Computed values

- ordered Ga0.5Al0.5P [P3m1], under 1.5 GPa pressure: SevenNet-l3i5+D3(BJ) (machine-learned potential) volume 19.9 Å³ per atom
- ordered W0.5Mo0.5Se2 [C2/m], uniaxially strained by -4.5% along [010]: GFN1-xTB (tight binding) volume 18.7 Å³ per atom
- Ga1 In2 P3 [Cmcm]: PET-MAD-S 1.6 (machine-learned potential) volume 23.1 Å³ per atom
- Cl3 P3 Sb2 V2 [Pmm2], under 1 GPa pressure: MACE-MPA-0 (machine-learned potential) volume 22.6 Å³ per atom
- C3 Si2 [I-4m2], uniaxially strained by -2.4% along [001]: LAK volume 9.4 Å³ per atom
- C1 N1 Ru1 Ta1 [R3m]: SevenNet-l3i5 (machine-learned potential) volume 12.3 Å³ per atom
- Al1 Cu2 Ga1 O4 [P-3m1]: PBE+U volume 11.0 Å³ per atom
- Pd1 S2 [Pbca], +1.6% isotropic strain within the (010) plane: PBE+D3(BJ) volume 18.7 Å³ per atom [experiment: unstrained Pd1 S2 (Pbca): volume = 18.99 Å³/atom (diffraction)]